DFT results

At the r2SCAN+U level, Na4Li6Cr5F24 in I41/a shows a mean atomic volume of 10.8 Å3/atom.

According to DFT (r2SCAN), AgAlSiTe4 in I-4 has a mean atomic volume of 31.1 Å3/atom.

Experimentally, Ta (P-421m) has a volume of 18.34 Å³/atom (diffraction). According to DFT (r2SCAN), A15 tantalum metal has a mean atomic volume of 18.5 Å3/atom.

According to r2SCAN+rVV10, NbI4 (niobium tetraiodide) in Cmc21 has a mean atomic volume of 36.1 Å3/atom.

At the DFT (r2SCAN) level, MgMn2SbO6 in P1 shows a mean atomic volume of 10.9 Å3/atom.

Experimentally, SbOF (Pnma) has a volume of 16.62 Å³/atom (diffraction). At the DFT-PBE level, L-SbOF in Pnma shows a mean atomic volume of 18.5 Å3/atom.

At the r2SCAN+U level, Li3FeO4 in C2/c shows a mean atomic volume of 8.2 Å3/atom.

According to DFT (r2SCAN), Ra3(PO4)2 in R-3m has a mean atomic volume of 15.8 Å3/atom.

According to DFT-PBE, Y2Hf3Os2Ir3 in P4/mmm has a mean atomic volume of 18.6 Å3/atom.

According to r2SCAN+rVV10, CsLi2TaS4 in Ama2 has a mean atomic volume of 27.6 Å3/atom.

At the r2SCAN+rVV10 level, CsNiO2 in Ima2 shows a mean atomic volume of 17.3 Å3/atom.

At the r2SCAN+U level, Li4CoFe3O8 in P-4m2 shows a mean atomic volume of 8.8 Å3/atom.

At the DFT (r2SCAN) level, Cu11O6 in C2/m shows a mean atomic volume of 12.7 Å3/atom.

At the r2SCAN+rVV10 level, HfTaSe in P4/mmm shows a mean atomic volume of 20.0 Å3/atom.

According to DFT (r2SCAN), Sm2Zn7As7 in R3m has a mean atomic volume of 21.9 Å3/atom.

According to DFT (r2SCAN), ZrTa2B6 in P63/mmc has a mean atomic volume of 9.4 Å3/atom.

At the DFT-PBE level, KBaTa2O6 in Fm-3m shows a mean atomic volume of 13.5 Å3/atom.

According to DFT (r2SCAN), Li2Mo2O7 in C2 has a mean atomic volume of 19.7 Å3/atom.

At the DFT (r2SCAN) level, Y2Co2Ni15 in P63/mmc shows a mean atomic volume of 12.3 Å3/atom.

At the DFT (r2SCAN) level, Mn2BiSb in P-6m2 shows a mean atomic volume of 23.0 Å3/atom.

According to DFT (r2SCAN), Zr2Ni3Be14 in R-3m has a mean atomic volume of 9.9 Å3/atom.

According to r2SCAN+rVV10, FrRa2SbBr2 in P-3m1 has a mean atomic volume of 40.4 Å3/atom.

At the DFT (r2SCAN) level, Sc4UN5 in I4/mmm shows a mean atomic volume of 12.1 Å3/atom.

At the DFT (r2SCAN) level, ZrV2Ga4 in I4/mmm shows a mean atomic volume of 15.2 Å3/atom.

According to hybrid DFT (HSE06), TlCN in P4/nmm has a mean atomic volume of 21.4 Å3/atom.

At the DFT (r2SCAN) level, Sr2AuSb in Fm-3m shows a mean atomic volume of 30.7 Å3/atom.

According to DFT-PBE, CuMn2Cl6 in C2/m has a mean atomic volume of 26.5 Å3/atom.

According to HSEsol, ordered Cs0.5Rb0.5AuI3 in Cm has a mean atomic volume of 41.9 Å3/atom.

When BaFe2O4 (Cmc21) is measured, the volume is 15.40 Å³/atom (diffraction). At the r2SCAN+U level, BaFe2O4 in P21 shows a mean atomic volume of 17.3 Å3/atom.

At the DFT (r2SCAN) level, CdCr2SeS3 in Imm2 shows a mean atomic volume of 20.2 Å3/atom.

According to DFT (r2SCAN), SmPd6In in I4/mmm has a mean atomic volume of 16.9 Å3/atom.

According to r2SCAN+U, CsNiF4 in I41/a has a mean atomic volume of 20.4 Å3/atom.